Computed values

C15 Fe2Hf (Fd-3m) by r²SCAN+rVV10 → magnetic moment 1.24 μB/atom [observed: saturation moment per atom = 1.12 μB (4.2 K, saturation magnetization)]
FeRh2S4 (P-1) by DFT-PBEsol → magnetic moment 0.00 μB/atom
Ba2MnMoO6 (Fm-3m) by DFT (LDA) → magnetic moment 0.33 μB/atom
Co2MnSn (Fm-3m) by DFT-HSE06 → magnetic moment 1.52 μB/atom [observed: saturation moment per atom = 1.27 μB (saturation magnetisation)]
MnPdPt2Ru8 (Amm2), on the lattice of MnFe8Pt2Pd by DFT-PBEsol → magnetic moment 0.12 μB/atom
Br4LiV (P2/m), spins up-up-down by rVV10 → magnetic moment 0.11 μB/atom
ErK3O8V2 (P-3m1) by DFT-r2SCAN → magnetic moment 0.21 μB/atom
Br6KMo (R-3m), on the lattice of RbMoBr6 by HSEsol → magnetic moment 0.12 μB/atom
Co2Ta (Fd-3m), -0.75% biaxial strain in the (001) plane by DFT-HSE06 → magnetic moment 0.74 μB/atom
Ba3NbFe2S9 (P-3m1), at 0.5 GPa by DFT-r2SCAN → magnetic moment 0.58 μB/atom
H6LiMnTl2 (P-3m1) by MS-B86bl → magnetic moment 0.20 μB/atom
KMnF3 (potassium manganese fluoride) (I4/mcm), +3% uniaxial strain along [001], other dimensions held by DFT-PBEsol (remark: not the ground state) → magnetic moment 1.00 μB/atom
Au3Ni4 (C2/m), spins ferromagnetic by DFT-PBEsol → magnetic moment 0.22 μB/atom
CrO8RbS2 (P-3), +1.2% shear strain between [0001] and [1-100] by DFT-r2SCAN → magnetic moment 0.25 μB/atom [observed: unstrained CrO8RbS2 (P-3): saturation moment per atom = 0.25 μB (powder, 1.8 K, magnetisation against field)]
gamma′-Co3Ti, -1.5% biaxial strain in the (110) plane by WC → magnetic moment 0.00 μB/atom
Pd6NiBi (P4/mmm), +2% uniaxial strain along [001] by DFT (LDA) → magnetic moment 0.13 μB/atom
NaCl-type uranium arsenide by r²SCAN+SOC → magnetic moment 1.14 μB/atom
rhombohedral erbium oxyfluoride by r²SCAN+D3(BJ) → magnetic moment 1.00 μB/atom
Sc3CoPt2 (P4/mmm) by PBEsol+SOC → magnetic moment 0.06 μB/atom
MgNi2O5 (Cmcm), spins alternating (110) planes by GAM → magnetic moment 0.00 μB/atom
AsNdPRu2 (I4mm) by DFT-r2SCAN → magnetic moment 0.66 μB/atom
V2Co3Ni3 (Pmmm) by DFT-r2SCAN (remark: doubtful) → magnetic moment 0.09 μB/atom
ScCrO4 (Cmcm) by DFT-PBEsol → magnetic moment 0.17 μB/atom
AgCoCuIr (Pmm2) by DFT-r2SCAN → magnetic moment 0.67 μB/atom